{"compound": "HfTiOs2As2", "space_group": "Amm2", "system": "+1% biaxial strain in the (100) plane", "method": "DFT-LDA", "volume [Å³ per atom]": 15.3}
{"compound": "Fe₅Ni", "space_group": "Cmmm, no. 65", "system": "uniaxial strain ε = +1% along [100]", "method": "EAM (force field)", "volume [Å³ per atom]": 11.5}
{"compound": "TaP", "space_group": "P6₃mc, no. 186", "method": "DFT (PBEsol)", "density [g/cm³]": 9.455, "mean distance to the nearest neighbour [Å]": 2.403, "lattice constant a [Å]": 3.322, "lattice constant c [Å]": 7.789, "mean distance from the P site to its 4 nearest neighbours [Å]": 2.423, "measured": "TaP (I41md): density = 11.1 g/cm³"}
{"compound": "Mg₂STe", "space_group": "P3m1, no. 156", "method": "DFT (PBEsol)", "remark": "without LO-TO splitting", "highest zone-center phonon [cm⁻¹]": 344}
{"compound": "CrTi2VC4", "space_group": "C2/m", "system": "+0.8% biaxial strain in the (100) plane", "method": "MACE-MPA-0 (machine-learned potential)", "volume [Å³ per atom]": 9.3}
{"compound": "TiSn2GeO8", "space_group": "Cmm2", "method": "r2SCAN meta-GGA", "electron effective mass [electron masses]": 1.06}
{"compound": "K₃Bi", "space_group": "Fm3̄m, no. 225", "system": "P = 2 GPa", "method": "DFT (PBEsol)", "volume [Å³ per atom]": 34.3, "measured": "K3Bi (P63/mmc) at ambient pressure: volume = 45.17 Å³/atom (diffraction)"}
{"compound": "GdB₂C₂", "space_group": "P4/mbm, no. 127", "method": "PBE+U", "lattice constant a [Å]": 5.369, "lattice constant c [Å]": 3.668}
{"compound": "ZrMo₂ReS₈", "space_group": "P3m1, no. 156", "system": "biaxially strained by -1.2% in the (0001) plane", "method": "optB88-vdW", "remark": "doubtful", "density of states within about 0.4 eV of the Fermi level [states/eV per atom]": 0.300}
{"compound": "AlB3N4", "space_group": "Pmm2", "method": "PBE+D3(BJ)", "lattice constant a [Å]": 2.640, "lattice constant b [Å]": 6.405, "lattice constant c [Å]": 4.708, "density [g/cm³]": 2.408, "mean distance to the nearest neighbour [Å]": 1.500, "shortest distance from Al to its first shell of neighbours [Å]": 1.662}
{"compound": "CsCl-type RuAl", "method": "r2SCAN meta-GGA", "volume [Å³ per atom]": 13.3, "measured": "volume = 13.39 Å³/atom (diffraction)"}
{"compound": "ReVS2Se2", "space_group": "P3m1", "method": "PBE+D3(BJ)", "formation energy [eV per atom]": -0.57}
{"compound": "Hf₂Ti₂CN₃", "space_group": "R3̄m, no. 166", "system": "uniaxial strain ε = +3% along [0001]", "method": "SevenNet-l3i5 (machine-learned potential)", "energy relative to the unstrained cell [meV/atom]": 9.957, "uniaxial stress, positive in tension [GPa]": 9.769}
{"compound": "Ba2LaSbO6", "space_group": "R-3", "method": "DFT (PBE)", "bulk modulus [GPa]": 115}
{"compound": "In3Li5O4", "space_group": "Pm", "method": "TPSS", "theoretical smallest direct gap [eV]": 0.892}
{"compound": "VW₂MoSe₈", "space_group": "P6̄m2, no. 187", "method": "DFT-LDA", "theoretical band gap [eV]": 0.00}